compound & space group & case & functional & remark & top zone-centre optical mode [cm-1] & experiment \\
\hline
Ni$_{2}$Co$_{5}$Mn & I4/mmm & - & HSE06 & without LO-TO splitting & 315 & - \\
ZnRhV & P4/nmm & -1% isotropic strain within the (001) plane & PBEsol & without LO-TO splitting & 343 & - \\
Mg6NbV2Pb3 & C2/m & - & r2SCAN & without LO-TO splitting & 277 & - \\
CuNiTe & F$\bar{4}$3m & -3% isotropic strain within the (001) plane & LDA & without LO-TO splitting & 240 & - \\
double perovskite WCdBa$_{2}$O$_{6}$ & Fm$\bar{3}$m & - & HSEsol & without LO-TO splitting & 882 & highest zone-centre phonon 845 cm⁻¹ (powder, Raman) \\
SnGe3C2 & P3m1 & -0.8% biaxial strain in the (0001) plane & r2SCAN & without LO-TO splitting & 658 & - \\
NaLa2TaO6 & P21/c & -2.4% biaxial strain in the (010) plane, other dimensions held & PBEsol & without LO-TO splitting & 748 & - \\
SnSiO$_{4}$ & Pnc2 & - & r2SCAN+D3(BJ)-ATM & without LO-TO splitting & 840 & - \\